Calculated properties

Rb3K(BF4)4 (Pm) was studied in r2SCAN, where its magnetic moment equals 0.00 μ_B/atom.
Within optB86b-vdW, CO₂ phase III is found to have a magnetic moment of 0.00 μ_B/atom.
Within r2SCAN+rVV10, monoclinic Ta₃Te₅ (C2/m) is found to have a magnetic moment of 0.00 μ_B/atom.
Within r2SCAN+rVV10, orthorhombic NbWS₅ (Pmn2₁) is found to have a magnetic moment of 0.00 μ_B/atom.
Within r2SCAN, hexagonal U₂OsGa₃ (P6₃/mmc) is found to have a magnetic moment of 0.97 μ_B/atom.
trigonal CaGa₂Te₄ (P3̄m1) was studied in r2SCAN, where its magnetic moment equals 0.00 μ_B/atom.
Fe3GaAl2 (C2/m) was studied in r2SCAN, where its magnetic moment equals 0.00 μ_B/atom.
Rh5As2 (P4/nmm) was studied in r2SCAN+rVV10 (remark: the magnetic order is undecided), where its magnetic moment equals 0.00 μ_B/atom.
Within r2SCAN+U, trigonal Be₄VO₅ (P3m1) (remark: the magnetic order is undecided) is found to have a magnetic moment of 0.00 μ_B/atom.
tetragonal ScAg₃GaBi₃ (P4mm) was studied in r2SCAN+rVV10, where its magnetic moment equals 0.00 μ_B/atom.
Within r2SCAN, triclinic K₅SiN₃ (P1̄) (remark: the magnetic order is undecided) is found to have a magnetic moment of 0.07 μ_B/atom.
Within r2SCAN+rVV10, Y2Mg3P4 (P2/m) is found to have a magnetic moment of 0.00 μ_B/atom.
monoclinic Cu₃ZrO₄ (P2₁/c) was studied in r2SCAN, where its magnetic moment equals 0.00 μ_B/atom.
Within r2SCAN, Sr3RuIO9 (R-3) (remark: the magnetic order is undecided) is found to have a magnetic moment of 0.00 μ_B/atom.
rhombohedral TaFeAl₂ (R3m) was studied in r2SCAN (remark: the magnetic order is undecided), where its magnetic moment equals 0.00 μ_B/atom.
Li2NiCoO4 (C2/c) was studied in r2SCAN+U, where its magnetic moment equals 0.00 μ_B/atom.
cubic FePt₆Cu (Fm3̄m) was studied in r2SCAN, where its magnetic moment equals 0.56 μ_B/atom. As measured, FePt6Cu (alloy, Pm-3m) has a saturation moment per atom of 0.5125 μB (5 K, SQUID magnetization at 5 T).
Within r2SCAN+rVV10, tetragonal CrTa₈Nb₇S₈ (P4mm) is found to have a magnetic moment of 0.00 μ_B/atom.
tetragonal BePdW₂O₈ (P4₂/m) was studied in r2SCAN, where its magnetic moment equals 0.00 μ_B/atom.
Within r2SCAN, orthorhombic BaMn₃S₄ (Pnma) is found to have a magnetic moment of 0.00 μ_B/atom.
cubic Fe₃AlN₄ (P4̄3m) was studied in r2SCAN, where its magnetic moment equals 0.00 μ_B/atom.
Within r2SCAN+rVV10, tetragonal Y₂SbO₅ (I4mm) is found to have a magnetic moment of 0.00 μ_B/atom.
monoclinic RuO₃ (P2₁/c) was studied in r2SCAN+rVV10 (remark: the magnetic order is undecided), where its magnetic moment equals 0.02 μ_B/atom.
monoclinic LiBaInP₂ (P2₁/c) was studied in HSEsol, where its magnetic moment equals 0.00 μ_B/atom.